Task: estimate the GGA-PBEsol result for CrNb3S6 (P6_322, No. 182) (+1.5% biaxial (10-10) strain at constant perpendicular cell length) (remark: doubtful).
Answer: magnetic moment 0.30 μB per atom
Experimentally, CrNb3S6 (P6322) has a net moment of 0.29 μB/atom (give or take 0.1, with its helix polarised by a field, at a low temperature, by magnetometry, on a single crystal).

Task: estimate the LDA result for Co2Ni2Cu4Al7 (P3m1, No. 156).
Answer: magnetic moment 0.21 μB per atom